First-principles data

magnesium metagermanate [Cm, #8], -0.5% uniaxial strain parallel to [100] | PBEsol | mean atomic volume: 10.8 Å³/atom [experiment: unstrained MgGeO3 (C2/c): volume 10.88 Å³/atom (293 K, diffraction)]
CoMnS [F-43m, #216], under 3 GPa | PBEsol | mean atomic volume: 12.5 Å³/atom